| compound | space group | system | theory | remark | result | measured |
|---|---|---|---|---|---|---|
| Fe2Co2PdNi3 | Pmm2 | +3% shear strain between [100] and [010] | PBEsol | - | calculated electronic band gap 0.00 eV | - |
| Mg4SSeTe2 | Pm | - | PBEsol | - | ΔE_f -1.03 eV/atom | - |
| VSnS4 | P2/m | (100) in-plane biaxial strain of +3% | PBE+D3(BJ) | - | electronic density of states near the Fermi level (within about 0.2 eV) 0.511 states/eV per atom; spin polarisation near the Fermi level 59.36 %; highest spin moment of any atom 0.865 Bohr magnetons; ΔE vs. the undeformed cell 15.50 meV/atom; average in-plane stress (σ_xx + σ_yy)/2 (tensile > 0) 4.149 GPa | - |
| Al2MoO6 | P4_2/mnm | - | r²SCAN | - | minimum optical phonon frequency ω_min at the Γ point (imaginary modes negative) 89.86 1/cm | - |
| LaNbO4 | P-4m2 | at the lattice parameters of YNbO4 | r²SCAN | - | calculated electronic band gap 1.53 eV | LaNbO4 (C2/c): optical gap 4.35 eV (from a fit that allows for excitons, at an unstated temperature, by diffuse reflectance, on a powder) |
| Si2GeSn | P-4m2 | - | PET-OMAD-S (machine-learned potential) | - | V/N 24.0 A^3/atom | - |
| MgH4ZnO4 | P2/m | -2.4% biaxial strain in the (100) plane | PBE+D4 | - | V/N 8.0 A^3/atom | - |
| NaMgAs | P4/nmm | - | WC | - | calculated electronic band gap 0.91 eV | - |
| Sr2PdO3 | Immm | (001) in-plane biaxial strain of +1.2% | PBE | - | a-axis lattice constant 3.629 angstrom; unit-cell edge length b 4.081 angstrom; lattice parameter c 12.82 angstrom; ρ 5.768 g/cc; average nearest-neighbor distance ⟨d_NN⟩ 2.189 angstrom; shortest Sr–neighbor distance in the first coordination shell 2.466 angstrom | Sr2PdO3 (Immm): a = 3.534, b = 3.982, c = 12.841 Å (single crystal, 296 K, single-crystal X-ray diffraction, on the paper's own axes); unstrained Sr2PdO3 (Immm): density 6.06 g/cm³ (X-ray density, X-ray powder diffraction) |
| InGaS2 | R3m | - | r2SCAN+D3(BJ) | - | ΔE_f -0.77 eV/atom | - |
| Ge5Si | Imm2 | - | GFN1-xTB (tight binding) | doubtful: the gap is so narrow that the bands may be inverted | electron effective mass m* 0.28 mₑ | - |
| TiNbN2 | P-6m2 | uniaxial [0001] strain of +1% | PBEsol | - | V/N 9.9 A^3/atom | - |